- wurtzite-stannite Cu2HgGeS4 (Pmn21), at 12 GPa: HSE06 theoretical bandgap energy 1.70 eV; vs lab value: Cu2HgGeS4 (high-temperature orthorhombic, Pmn21) at ambient pressure: band gap 1.6 eV
- C10Mn2O10Zn (P-1): CAM-B3LYP theoretical bandgap energy 7.09 eV
- O7SrTi2Zr (C2): HSE06 theoretical bandgap energy 5.65 eV
- MgCdHg2Se4 (P3m1), P3m1 order with 20% unlike pairs: PBEsol theoretical bandgap energy 0.00 eV
- elpasolite cesium silver bismuth bromide, at a pressure of 4.5 GPa: LDA theoretical bandgap energy 0.73 eV; vs lab value: Cs2AgBiBr6 (double perovskite, Fm-3m): band gap 2.19 eV (earlier high-pressure experiment)
- Cd2HfTiO6 (R3), -3% uniaxial strain along [0001]: HSE06 theoretical bandgap energy 4.77 eV
- O5SSc2 (P1), at a pressure of 5 GPa: CAM-B3LYP theoretical bandgap energy 8.31 eV
- CuFeSi (Cmcm): HSE06 theoretical bandgap energy 0.00 eV
- Au2GaSn2 (Cmc21): HSE12s theoretical bandgap energy 0.00 eV
- AlIn3Mo2Sc (Cm): r²SCAN-L theoretical bandgap energy 0.00 eV
- KLi2Na2Rb3Te4 (Fmm2): TASK theoretical bandgap energy 4.63 eV
- Mg3HgSe4 (Pmm2), on the lattice of Cd3HgSe4: r2SCAN theoretical bandgap energy 1.53 eV